DFT results

formula	space group	method	result	experimental value
Heusler Pd2TiSn	Fm-3m	r²SCAN	lattice constant a 6.430 Å	a = 6.335 Å (cubic MnCu2Al-type full Heusler, 300 K, powder XRD)
ferroelectric LiNbO3	R3c	PBE0	bulk modulus 116 GPa	bulk modulus = 112 GPa
trimolybdenum heptaantimonide (Mo3Sb7)	Im-3m	PBE+U	lattice constant a 10.079 Å	a = 9.569 Å (Guinier X-ray powder diffraction)
hexagonal copper monoselenide	-	r2SCAN+rVV10	cohesive energy 3.58 eV per atom	cohesive energy = 603 kJ/mol (heats of formation)